Rb3K3Cu2O2 (space group P-4m2) by AM05 => elastic constant C33 41.54 GPa, elastic constant C44 9.97 GPa
orthorhombic ordered Zr0.25Ti0.75O2 (space group C222, No. 21), +3% biaxial strain in (010), no Poisson relaxation by DFT-PBE => energy relative to the unstrained cell 28.57 meV/atom, mean in-plane stress, positive in tension 11.34 GPa
tetragonal Gd2MgSi2 (space group P4/mbm, No. 127) by PBE+U => lattice constant a 7.244 Å, lattice constant c 4.268 Å
trigonal Mg3HgS2Se2 (space group P3m1, No. 156), ε_biax = -3% in the (11-20) plane by GW (G0W0 from PBE) => calculated band gap 1.85 eV
tetragonal Al2CuCo (space group P4/mmm, No. 123) by WC => formation energy -0.40 eV/atom
orthorhombic ordered InP0.75As0.25 (space group Amm2, No. 38), uniaxial strain ∥ [001]: +1% by GFN1-xTB (tight binding) => volume 27.0 Å³/atom
monoclinic Pt3HfSi4 (space group Pm, No. 6), uniaxial strain ∥ [100]: +0.8% by DFT-r2SCAN => longest distance from Si to its first shell of neighbours 2.859 Å, mean transverse strain -0.327 %
monoclinic Ge2SiN4 (space group Cc, No. 9) by GLLB-SC => calculated band gap 4.24 eV
trigonal tin dioxide (space group P3_221, No. 154) by MACE-MPA-0 (machine-learned potential) => volume 19.4 Å³/atom [experimental value: SnO2 (P42/mnm): volume = 11.91 Å³/atom (diffraction)]
monoclinic Al3AgLi2O6 (space group C2/m, No. 12), ε_biax = -1.6% in the (001) plane by MACE-MPA-0 (machine-learned potential) => volume 9.3 Å³/atom
Ho2Co3C6 (space group Cmmm) by DFT-PBE => formation energy 0.23 eV/atom
orthorhombic InMg2N (space group Cmcm, No. 63) by DFT-PBE => density 4.233 g/cm³, mean distance to the nearest neighbour 2.340 Å, lattice constant a 3.249 Å, lattice constant b 20.37 Å, lattice constant c 4.206 Å, mean distance from the Mg site to its first shell of neighbours 2.150 Å
tetragonal Ti2HfSi2 (space group I4/mmm, No. 139) by WC => density of states within about 0.2 eV of the Fermi level 0.686 states/eV per atom
monoclinic VNb3O8 (space group C2/m, No. 12) by DFT-PBEsol => density 5.621 g/cm³, mean distance to the nearest neighbour 2.000 Å, lattice constant a 9.588 Å, lattice constant b 5.885 Å, lattice constant c 4.793 Å, β of the conventional cell 90.62 °
cubic ZnNi3C (space group Pm-3m, No. 221) by rSCAN (remark: doubtful: it includes the strain energy of another functional's geometry) => formation energy -0.07 eV/atom
trigonal Hg2AsF (space group P3m1, No. 156) by DFT-PBEsol => density 9.026 g/cm³, mean distance to the nearest neighbour 2.484 Å, lattice constant a 4.069 Å, lattice constant c 6.354 Å, mean distance from the F site to its first shell of neighbours 2.277 Å
trigonal PbSiBi2 (space group P3m1, No. 156) by DFT-PBE (remark: doubtful) => mean Fermi velocity 7.914 10⁵ m/s
trigonal LuLaO2S (space group P3m1, No. 156), ε_biax = +0.75% in the (0001) plane by DFT-PBE => lattice constant a 3.994 Å, density 5.692 g/cm³, mean distance to the nearest neighbour 2.244 Å, longest distance from O to its first shell of neighbours 2.370 Å, strain normal to the (0001) plane -0.955 %
tetragonal TiPbO2S (space group P4/mmm, No. 123) by DFT-PBE => bulk modulus 117 GPa
SiO2 (space group Imma) by Tersoff (force field) => volume 19.7 Å³/atom [experimental value: SiO2 (P3221): volume = 12.55 Å³/atom (diffraction)]
monoclinic zirconium silicate (space group P2_1/c, No. 14) by DFT-r2SCAN => electron effective mass 1.03 m_e
PbReS2Se2 (space group P3m1) by rev-vdW-DF2 => density of states within about 0.2 eV of the Fermi level 0.801 states/eV per atom
rhombohedral InBAs2 (space group R3m, No. 160) by DFT (LDA) => density of states within about 0.2 eV of the Fermi level 0.123 states/eV per atom
anti-Ruddlesden-Popper Ba4Sb2O (space group I4/mmm), +3% uniaxial strain along [110] by PBE0@PBE => calculated smallest direct gap 1.877 eV